the lead zirconium titanium oxide Pb2ZrTiO6 (P4mm) was studied in GW (G₀W₀@PBE), where its calculated electronic band gap equals 3.57 eV.

Within SCAN, the scandium indium nitride ScIn3N4 (Pm-3m) (biaxial ε∥ = -3%, (001) plane) is found to have a calculated electronic band gap of 0.59 eV.

the iridium platinum nickel silicide IrPt2NiSi4 (Pm) (biaxial ε∥ = +1.5%, (100) plane) was studied in LDA, where its distance from nickel to the furthest atom in its first coordination sphere equals 2.920 Å and its perpendicular strain ε⊥ along the (100) normal equals -1.101 %.

the indium gallium aluminum arsenide In2GaAl3As6 (Cm) was studied in HSE06@PBE, where its calculated Eg^dir equals 1.151 eV.

Within GGA-PBE, Y6FeNi intermetallic (Pmc21) is found to have a ΔHf of -0.12 eV atom⁻¹.

Within PET-MAD-S 1.6 (machine-learned potential), the yttrium scandium indium nitride Y2ScInN4 (P2/m) is found to have a lowest ω_opt(Γ) (< 0 if imaginary) of 108.9 cm-1.

NaMnF4 (P21/c) (+3% biaxial strain in the (001) plane, other dimensions held) was studied in PET-OMat-S (machine-learned potential), where its energy difference ΔE with respect to the unstrained lattice equals 6.910 meV atom⁻¹ and its half-trace of the in-plane stress tensor (compression negative) equals 2.453 GPa.

Within HSE06@PBE, Ge3Hf3N8 (R3) is found to have a calculated electronic band gap of 2.33 eV.

Within GGA-PBE, β-FeB (biaxial ε∥ = +1.2%, (001) plane) (remark: doubtful) is found to have an energy difference ΔE with respect to the unstrained lattice of 3.396 meV atom⁻¹.

When Si0.5Ge0.5 (alloy, amorphous) is measured, the optical gap is 1.43 eV (film, hydrogenated a-Si,Ge:H, about 50 at.% Ge, magnetron sputtered, Tauc plot). Within PBEsol0, SiGe (P3m1) is found to have a calculated electronic band gap of 1.53 eV.

Within HSE06, a 2D form of platinum sulfide PtS2 (isotropic in-plane strain of +1%) is found to have an electron affinity χ of 4.37 eV.

Within GGA-PBEsol, Ga2CS (P3m1) ((10-10) plane strained biaxially by +3.6%, remaining dimensions unchanged) is found to have a lowest ω_opt(Γ) (< 0 if imaginary) of 98.43 cm-1.

In experiments on unstrained SiO2 (amorphous, fused silica), the band gap is 9.0 eV (298 K). Within GGA-PBEsol, alpha-cristobalite SiO2 (P41212) (+2.25% shear strain between [110] and [001]) is found to have a calculated electronic band gap of 5.53 eV.

ZrPtGeSi (Pm) was studied in r²SCAN, where its density of states N(E) averaged over approximately EF ± 0.2 eV equals 0.469 states/eV per atom.

the titanium niobium nitride TiNbN2 (P-6m2) (pressure: 4 GPa) was studied in GGA-PBEsol, where its density of states N(E) averaged over approximately EF ± 0.2 eV equals 0.447 states/eV per atom and its average electron speed at the Fermi level equals 3.801 10⁵ m/s.

Al3PAs2 (Imm2) (pressure: 6 GPa) was studied in GGA-PBEsol, where its lowest ω_opt(Γ) (< 0 if imaginary) equals 81.39 cm-1.

Within BLYP+D3, InAl2Bi3 intermetallic (P3m1) is found to have a volume of 36.0 Å3/atom.

In the lab, unstrained LuBa2Cu3O6 (P4/mmm) shows a = 3.84, c = 11.841 Å (diffraction). Within r²SCAN, the lutetium barium copper oxide LuBa2Cu3O6 (P4/mmm) (under uniaxial strain of +1.6% in the [001] direction) is found to have an a of 3.823 Å, a cell length c of 12.11 Å, a ρ of 6.909 g/cm3, a mean distance to the closest neighbouring atom of 2.070 Å, a shortest Cu–neighbor distance in the first coordination shell of 1.809 Å and a distance from copper to the furthest atom in its first coordination sphere of 1.918 Å.

the chromium aluminum silicide Cr4Al13Si4 (F-43m) was studied in GGA-PBE, where its net spin moment equals 0.08 Bohr magnetons per atom.

the tin platinum telluride Sn4PtTe10 (P-3m1) (pressure: 8 GPa) was studied in rev-vdW-DF2, where its a equals 4.061 Å, its cell length c equals 27.86 Å, its ρ equals 8.119 g/cm3, its mean distance to the closest neighbouring atom equals 2.891 Å, its shortest Pt–neighbor distance in the first coordination shell equals 2.689 Å and its distance from platinum to the furthest atom in its first coordination sphere equals 2.689 Å.

Ge2Si (I-4m2) (biaxial ε∥ = +1%, (001) plane) was studied in LDA, where its calculated Eg^dir equals 0.261 eV.

Experiment gives unstrained Ba3Al2Sn2 (Immm) a volume of 35.41 Å³/atom (diffraction). Within r²SCAN, Ba3Al2Sn2 intermetallic (Immm) (biaxial ε∥ = +1.6%, (001) plane) is found to have a volume of 36.8 Å3/atom.

Within MACE-MPA-0 (machine-learned potential), Fe3Pt2Ni3 (P4mm) is found to have a bulk modulus B of 197 GPa.

Pt2AuAg intermetallic (C2/m) (applied [100]–[010] shear of +3.38%) was studied in EAM (force field), where its energy difference ΔE with respect to the unstrained lattice equals 1.963 meV atom⁻¹ and its τ equals 1.189 GPa.